| Crystal | Symmetry | Case | Method | Remark | Result | measured |
|---|---|---|---|---|---|---|
| tetragonal Mg2SSe | P-4m2 | - | M05 | - | computed min. direct gap 5.319 eV | - |
| orthorhombic SnO2 (tin(IV) oxide) | Ima2 | - | r²SCAN | - | lowest zone-center optical phonon frequency (negative if imaginary) 48.58 cm⁻¹ | - |
| trigonal InAl3P3Sb | P3m1 | on the lattice of GaAl3P3Sb | r²SCAN | - | lowest zone-center optical phonon frequency (negative if imaginary) 46.22 cm⁻¹ | - |
| hexagonal Ti2PtNiAl2 | P-6m2 | - | PET-OMat-S (machine-learned potential) | - | B_0 146 GPa | - |
| trigonal RbLiZnO2 | P3m1 | - | r²SCAN | - | electron band mass 0.32 mₑ | - |
| orthorhombic W2IrNi | Pmmm | - | PBEsol | - | near-Fermi-level density of states (DOS, window half-width ≈ 0.2 eV) 0.708 states/eV per atom; Fermi velocity averaged over the Fermi surface 3.702 10⁵ m/s; arithmetic mean of the Voigt and Reuss shear moduli 142.3 GPa; VRH Young's modulus 372.3 GPa; orientationally averaged unscreened plasma frequency 5.596 eV; directionally averaged resistivity–mean free path product 8.961 10⁻¹⁶ Ω m² | - |
| hexagonal SiGe | P63mc | - | PBE0-1/3 | - | computed min. direct gap 2.433 eV | - |
| monoclinic Cd3HgSe2STe | Cm | - | HSE03 | - | B_0 48 GPa | - |
| tetragonal InAl2BN4 | P-42m | - | r²SCAN | - | cell volume per atom 10.3 Å3/atom | - |
| trigonal SrMgCu2Zn2 | P-3m1 | - | PBEsol | without LO-TO splitting | maximum zone-center phonon frequency (no LO-TO splitting) 256 cm⁻¹ | - |
| spinel Zn2SnO4 | Fd-3m | - | MACE-MPA-0 (machine-learned potential) | - | lowest zone-center optical phonon frequency (negative if imaginary) 101.2 cm⁻¹ | - |
| ZrZn2Si | P4/mmm | on the lattice of TiZn2Si | PBEsol | - | near-Fermi-level density of states (DOS, window half-width ≈ 0.2 eV) 0.224 states/eV per atom; Fermi velocity averaged over the Fermi surface 8.805 10⁵ m/s; orientationally averaged unscreened plasma frequency 6.114 eV; Drude ħω_p (ab-plane component) 6.488 eV; Drude plasma frequency for light polarized along c 5.287 eV; directionally averaged resistivity–mean free path product 13.30 10⁻¹⁶ Ω m² | - |
| orthorhombic Ru2IrAg | Pmmm | - | PBEsol | - | near-Fermi-level density of states (DOS, window half-width ≈ 0.2 eV) 1.121 states/eV per atom; Fermi velocity averaged over the Fermi surface 3.543 10⁵ m/s; arithmetic mean of the Voigt and Reuss shear moduli 136.2 GPa; VRH Young's modulus 345.4 GPa; orientationally averaged unscreened plasma frequency 6.120 eV; directionally averaged resistivity–mean free path product 6.352 10⁻¹⁶ Ω m² | - |
| Cu3PTe4 | P-43m | - | r²SCAN | - | formation energy -0.02 eV per atom | - |
| monoclinic ScNbSe4 | P2/c | - | PBEsol | - | near-Fermi-level density of states (DOS, window half-width ≈ 0.4 eV) 0.333 states/eV per atom; arithmetic mean of the Voigt and Reuss shear moduli 33.60 GPa; VRH Young's modulus 83.89 GPa; Voigt-Reuss-Hill Poisson ratio ν_VRH 0.248; isotropic aggregate V_P 4.290 km s⁻¹; transverse sound velocity v_t of the polycrystalline aggregate 2.482 km s⁻¹ | - |
| tetragonal RbK3In4Pb2Sn2 | I4mm | - | PBEsol | - | cell volume per atom 33.9 Å3/atom | - |
| tetragonal Rb2CdF4 | I4/mmm | - | PBEsol | - | formation energy -2.51 eV per atom | - |
| rhombohedral Sb2Te3 | R-3m | - | rev-vdW-DF2 | - | cell volume per atom 32.7 Å3/atom | volume 31.24 Å³/atom (diffraction) |
| rhombohedral MgCd2ZnO4 | R3m | - | HSE06 | - | cell volume per atom 14.0 Å3/atom | - |
| rhombohedral BeZn3STe3 | R3m | - | HSE06 | - | computed min. direct gap 1.622 eV | - |
| rhombohedral Mg3Al2O6 | R3m | - | r²SCAN | - | computed band gap 4.47 eV | - |
| trigonal Li2Nb2Se3Te | P3m1 | - | PBEsol+DMFT | - | maximum long-time d-shell magnetic moment in the paramagnetic phase 0.062 μ_B; largest equal-time local magnetic moment of any d shell 1.723 μ_B | - |
| monoclinic InAl3P2Sb2 | Cm | +1% biaxial strain in the (001) plane | r2SCAN+SOC | - | cell volume per atom 26.1 Å3/atom | - |
| rhombohedral NaRuF6 | R-3 | +1% biaxial strain in the (0001) plane | r²SCAN | doubtful: two programs disagree under PBEsol | cell volume per atom 14.7 Å3/atom | - |